Calculated properties

Task: estimate the PBE result for NbAs (I41md) (on the lattice of NbP).
Answer: elastic constant C44 76.98 GPa, Poisson's ratio (Hill average) 0.323, longitudinal speed of sound in a polycrystal 6.649 km/s, transverse speed of sound in a polycrystal 3.399 km/s and elastic Debye temperature 450.1 K
Experimentally, unstrained NbAs (Weyl semimetal phase, I41md) has a Debye temperature of 450 K (single crystal, calorimetric, thermal relaxation calorimetry).

Q: What does PBEsol give for ZrTiGe2 (Pmmn)?
A: The lattice constant a is 3.785 Å, the lattice constant b is 7.466 Å, the lattice constant c is 4.862 Å, the density is 6.873 g/cm³, the mean distance to the nearest neighbour is 2.645 Å and the shortest distance from Ge to its first shell of neighbours is 2.614 Å.

Q: What does r2SCAN give for NbAg intermetallic (P4/nmm)?
A: The volume is 18 Å³/atom.

Q: What does PBE give for InGaSc2N4 (P-42m) (on the lattice of InGaAl2N4)?
A: The static permittivity is 11.

Q: What does RPBE give for osbornite (titanium mononitride)?
A: The bulk modulus is 262 GPa.
In the lab, it shows a bulk modulus of 292 GPa.

Task: estimate the PBE result for a free-standing 2D crystal of ZrVS₄ (zirconium vanadium sulfide).
Answer: net moment 0.2 μB/atom

Q: What does PBEsol give for elpasolite LaLiCs₂I₆?
A: The volume is 43 Å³/atom.

Q: What does r2SCAN give for Ba3PbTa2O9 (P63/mmc)?
A: The calculated smallest direct gap is 3.515 eV.